Within DSH, tetragonal copper nitroprusside (FeCuC5N6O) (+1.2% biaxial strain in the (001) plane) is found to have a largest on-site spin moment of 1.127 μ_B.
Within HSE06, Cs2PuBr6 in #164 is found to have a largest on-site spin moment of 4.360 μ_B.
Fr2MoOI5 in #107 (-4.5% uniaxial strain along [110], other dimensions held) was studied in r²SCAN (remark: not the ground state), where its largest on-site spin moment equals 0.461 μ_B, its energy difference ΔE with respect to the unstrained lattice equals 4.078 meV atom⁻¹ and its σ (uniaxial, tension positive) equals -0.685 GPa.
Within BLYP, SbFeO3 in #6 (remark: not the ground state) is found to have a largest on-site spin moment of 3.924 μ_B.
Mg2MnHgTe4 in #156 (on the lattice of Mg2CdHgTe4) was studied in r2SCAN+rVV10, where its largest on-site spin moment equals 4.596 μ_B.
V4TiO8 in #12 was studied in HSE06 (remark: not the ground state), where its largest on-site spin moment equals 1.649 μ_B.
Cd2MnS3 in #186 (on the lattice of Cd2ZnS3) was studied in r2SCANh, where its largest on-site spin moment equals 4.486 μ_B.
Within v2-sregTM, Gd3RbTl2S6 in C2/m is found to have a largest on-site spin moment of 6.793 μ_B.
CsVI6 in #12 was studied in N12-SX, where its largest on-site spin moment equals 1.513 μ_B.
BaNiZnCl6 in P312 was studied in TASK, where its largest on-site spin moment equals 1.639 μ_B.
Ba2MnTeO6 in #225 (+0.75% biaxial strain in the (001) plane) was studied in HSE06 (remark: not the ground state), where its largest on-site spin moment equals 4.421 μ_B, its energy difference ΔE with respect to the unstrained lattice equals 0.909 meV atom⁻¹ and its average in-plane stress (σ_xx + σ_yy)/2 (tensile > 0) equals 1.396 GPa. Measurements on unstrained Ba2MnTeO6 (Fm-3m) find an ordered moment of 4.34 μB (for Mn, 2.1 K, neutron powder diffraction).
Within TM, MnZn2CoSe4 in #111 (+0.75% uniaxial strain along [001]) is found to have a largest on-site spin moment of 4.140 μ_B.
Within r2SCAN+SOC, LiRuF6 in R-3 is found to have a largest on-site spin moment of 2.174 μ_B and a maximum absolute local orbital moment of 0.032 μ_B.
Within LDA, rhombohedral nickel(III) fluoride in #167 is found to have a largest on-site spin moment of 0.751 μ_B.
NaRuF6 in R-3 (-1% biaxial strain in the (0001) plane) was studied in r2SCANh, where its largest on-site spin moment equals 2.248 μ_B.
Ag2CrInO4 in C2/m was studied in optB86b-vdW+U (remark: not the ground state), where its largest on-site spin moment equals 2.931 μ_B.
Within r2SCANh, La6IrO12 in #148 (+0.8% uniaxial strain along [0001]) is found to have a largest on-site spin moment of 1.460 μ_B, an energy difference ΔE with respect to the unstrained lattice of 0.496 meV atom⁻¹ and a σ (uniaxial, tension positive) of 1.239 GPa.
iron monoxide in #63 was studied in r²SCAN, where its largest on-site spin moment equals 3.409 μ_B. Experiment gives FeO (Fm-3m) an ordered moment of 4.03 μB (for Fe, for the composition Fe₀.₉₉O, at 8 K, by neutron diffraction, on a powder).
Within vdW-DF, stannite Ag2CoSnS4 (+1.6% biaxial strain in the (100) plane, other dimensions held) is found to have a largest on-site spin moment of 2.283 μ_B.
ZnCrF6 in R-3 (+1.2% uniaxial strain along [0001]) was studied in HISS, where its largest on-site spin moment equals 1.731 μ_B, its energy difference ΔE with respect to the unstrained lattice equals 0.376 meV atom⁻¹ and its σ (uniaxial, tension positive) equals 0.810 GPa.
NaTbO2 in #141 (-1% biaxial strain in the (001) plane) was studied in PBEsol+U, where its largest on-site spin moment equals 5.888 μ_B.
Within PBEsol+SOC, LaCeY6Ag4 in #139 is found to have a largest on-site spin moment of 0.557 μ_B, a maximum absolute local orbital moment of 0.318 μ_B and an alloy formation enthalpy from the P4/mmm parent compounds LaY3Ag2 and CeY3Ag2 of 7.474 meV atom⁻¹.
lithium iron dioxide in #12 was studied in LAK, where its largest on-site spin moment equals 4.136 μ_B. In the lab, LiFeO2 (tetragonal, I41/amd) shows an ordered moment of 4.5 μB (for Fe, 77 K).
HfVBr6 in P-31m was studied in revTPSS, where its largest on-site spin moment equals 2.398 μ_B.